Computed values

With r2SCAN, we obtain for BaHf2O5 (space group I4/mcm) a V/N of 14 Å³/atom. Calculations on Rb2LiFeF6 (space group Fm-3m) with HSE06 yield a lowering of the HSE06 energy gap when all spins are set parallel of 0.00 eV and a FM-state bandgap (HSE06) of 5.15 eV. Calculations on RbKCu2F6 (space group P4/m) with HSE06 yield a calculated band gap Eg of 4.7 eV. With r²SCAN+rVV10, we obtain for Hf5Sn2Te3Se9 (space group Cm) a V/N of 28 Å³/atom. Calculations on Mn2O3(OH) (space group P21) with r²SCAN+U yield a V/N of 9 Å³/atom. With r2SCAN, we obtain for Ta3VC4 (space group R-3m) a largest atomic magnetic moment of 0.67 μB, a net magnetization of 0.00 T, a magnitude of the spin polarisation P at the Fermi energy of 0.0 % and an energy change from FM to the most stable non-FM ordering of -20 meV per magnetic atom. With HSE06, we obtain for orthorhombic AgInS2 a calculated smallest direct gap of 1.61 eV. In experiments on it, the band gap is 1.98 eV (300 K, polarized electroreflectance). With PBE, we obtain for Hf4NiPt (space group P4/nbm) a density of 14.09 g/cm3, an energy above the convex hull of competing phases of -11 meV atom⁻¹, an atomization energy per atom of 6.54 eV per atom and a total density of states (TDOS) at EF of 0.95 per eV per atom. With r2SCAN, we obtain for CaGdAu2Ge2 (space group P3m1) a V/N of 22 Å³/atom. With HSE06, on r²SCAN's cells, we obtain for In2PaF7 (space group C2/c) a HSE06 gap pressure coefficient ∂Eg/∂p of -113.6 meV per GPa and a volume deformation potential aV of the HSE06 bandgap of 2.93 eV. With PBEsol's bands and phonons, by Fröhlich's formula, we obtain for orthorhombic BaI2 (space group Pnma) a Fröhlich polaron coupling constant (electron or hole, whichever is larger) of 7.8. Calculations on Cu4Hf3O8 (space group R-3m) with PBE yield a density of 7.09 g/cm3, an energy above the convex hull of competing phases of 151 meV atom⁻¹ and an atomization energy per atom of 5.97 eV per atom. With vdW-DF-cx, we obtain for Sm(OH)S·H2O (space group Cm) (remark: 4f levels left out) a calculated band gap Eg of 3.3 eV. Calculations on Li3V2O5 (space group P-1) with r2SCAN yield a net magnetic moment μ of 0.0 μB per atom. Calculations on MgNiPtO4 (space group Imma) with HSE06 yield a formation energy from the elements of -1.5 eV per atom. With HSE06, we obtain for Na2CdO2 (space group C2/c) a formation energy from the elements of -1.2 eV per atom. With r2SCAN, we obtain for CsCuMoSe4 (space group I-4) a formation energy from the elements of -0.8 eV per atom. Calculations on ScZnIn (space group P63mc) with r2SCAN yield a net magnetic moment μ of 0.0 μB per atom. With r²SCAN+U, we obtain for Rb2FeTiO4 (space group Fddd) (remark: the magnetic order is undecided) a net magnetic moment μ of 0.0 μB per atom. Calculations on SrMg4PbSb2 (space group R-3m) (no spin) with r2SCAN yield a formation energy from the elements of -0.7 eV per atom. With r2SCAN, we obtain for NaEuO2 (space group R-3m) a density of 5.93 g/cm3, an energy above the convex hull of competing phases of -74 meV atom⁻¹ and an atomization energy per atom of 4.80 eV per atom. With r2SCAN, we obtain for CsKCa2F6 (space group Fm-3m) (no spin) a shear modulus of elasticity of 30 GPa and an E of 76 GPa. With r²SCAN+U, we obtain for Mg3Fe3O8 (space group C2/m) a net magnetic moment μ of 0.0 μB per atom. Calculations on K3Fe2Cl9 (space group Cm) with r²SCAN+U yield a V/N of 29 Å³/atom.